Simulation summary

crystal	space group	case	measured	functional	remark	result
half-Heusler AlLiSn	-	-	-	PET-MAD-S 1.6 (machine-learned potential)	-	polycrystalline longitudinal elastic wave velocity vl 5.148 km s⁻¹; polycrystalline transverse sound velocity 3.172 km s⁻¹; Debye temperature (elastic) 371.6 K
AtBiS	P2_1/m	-	-	HSE06 hybrid DFT	-	E_f -0.56 eV atom⁻¹
C3Lu4	I-43d	-	-	r2SCAN meta-GGA	-	CBM effective mass 0.19 m_e
CaCo3SnGe	P-6m2	on the lattice of CaRh3SnGe	-	mBEEF	doubtful	magnetization M 0.76 μB/atom
Li3NaSe2	P-4m2	-	-	GGA-PBEsol	-	atomic volume 19.8 Å³ per atom
BaPd3Au2	P6/mmm	-	-	PET-OMat-S (machine-learned potential)	-	elastic stiffness constant C44 42.69 GPa; Voigt-Reuss-Hill Poisson ratio ν_VRH 0.315; polycrystalline longitudinal elastic wave velocity vl 3.596 km s⁻¹; polycrystalline transverse sound velocity 1.868 km s⁻¹; Debye temperature (elastic) 225.3 K
Br5ClGe2Sr	Cm	-	-	PET-OMAD-S (machine-learned potential)	-	E_f -1.22 eV atom⁻¹
GaNb	Cmmm	-	-	PET-MAD-S 1.6 (machine-learned potential)	doubtful: it relaxed to a cell whose proportions differ from the given one's by over 8%	E_f -0.30 eV atom⁻¹
Ca2Rh3Ni	R-3m	-	-	MGGAC	-	density of states within about 0.2 eV of the Fermi energy 0.747 states/eV per atom
SrHfF6	Fm-3m	started as R-3	-	DFT-LDA	doubtful: it includes the strain energy of another functional's geometry	E_f -4.06 eV atom⁻¹
CoGaNi2	P4/mmm	-3% strain along the [001] axis, no transverse cell relaxation	-	r2SCAN meta-GGA	-	minimum optical phonon frequency ω_min at the Γ point (imaginary modes negative) 190.1 cm-1
Nb5W	C2/m	-	-	r2SCAN meta-GGA	-	atomic volume 17.6 Å³ per atom
In2Pt	Fm-3m	applied [110]–[001] shear of +3%	-	SevenNet-l3i5 (machine-learned potential)	-	minimum optical phonon frequency ω_min at the Γ point (imaginary modes negative) 109.7 cm-1
Fe2RhV	I4/mmm	-	-	MACE-MPA-0 (machine-learned potential)	-	bulk modulus B0 170 GPa
AlSiTa4	I422	-	-	GGA-PBEsol	-	bulk modulus B0 208 GPa
GeHg4Si3Te4	P3m1	-	-	r²SCAN+rVV10	doubtful: two programs disagree under rVV10	length of lattice vector c 5.425 Å
TiMo3Ga2C2	P3m1	-	-	SevenNet-l3i5 (machine-learned potential)	-	elastic stiffness constant C44 69.96 GPa; Voigt-Reuss-Hill Poisson ratio ν_VRH 0.340; polycrystalline longitudinal elastic wave velocity vl 5.944 km s⁻¹; polycrystalline transverse sound velocity 2.926 km s⁻¹; Debye temperature (elastic) 410.6 K
ZnAl2Se4 (zinc aluminum selenide)	P-42m	+1.5% strain along the [110] axis, no transverse cell relaxation	-	r2SCAN meta-GGA	-	ΔE vs. the undeformed cell 1.784 meV per atom; uniaxial tensile stress (negative in compression) 1.571 GPa
CdS2Se2Zn3	R3m	-	-	AM05+U	-	direction-averaged hole mass mh (harmonic mean) 0.387 m_e
Mg2Y	Fd-3m	-	-	MS2	-	density of states within about 0.2 eV of the Fermi energy 1.081 states/eV per atom
CuLaSc2	P4mm	-	-	r²SCAN+SOC	-	density of states within about 0.2 eV of the Fermi energy 1.609 states/eV per atom; average Fermi velocity 1.858 10⁵ m/s
As2K2PbSn	P3m1	-	-	r2SCAN meta-GGA	-	calculated minimum direct band gap 0.642 eV
SiO2 (silica)	I4_1/amd	-	SiO2 (P3221): volume 13.03 Å³/atom (diffraction)	r2SCAN meta-GGA	-	atomic volume 8.5 Å³ per atom
AlCuHg2S3Se	Cm	-	-	PET-OMAD-S (machine-learned potential)	-	G_Hill 20.95 GPa; E_VRH 56.89 GPa; largest normal-mode wavenumber at the simulation cell's Brillouin-zone center 402.5 cm-1; energy relative to the composition-weighted average of CuHg2AlS4 and CuHg2AlSe4 in their I-42m forms 2.536 meV per atom; Voigt-Reuss-Hill Poisson ratio ν_VRH 0.358; polycrystalline longitudinal elastic wave velocity vl 3.892 km s⁻¹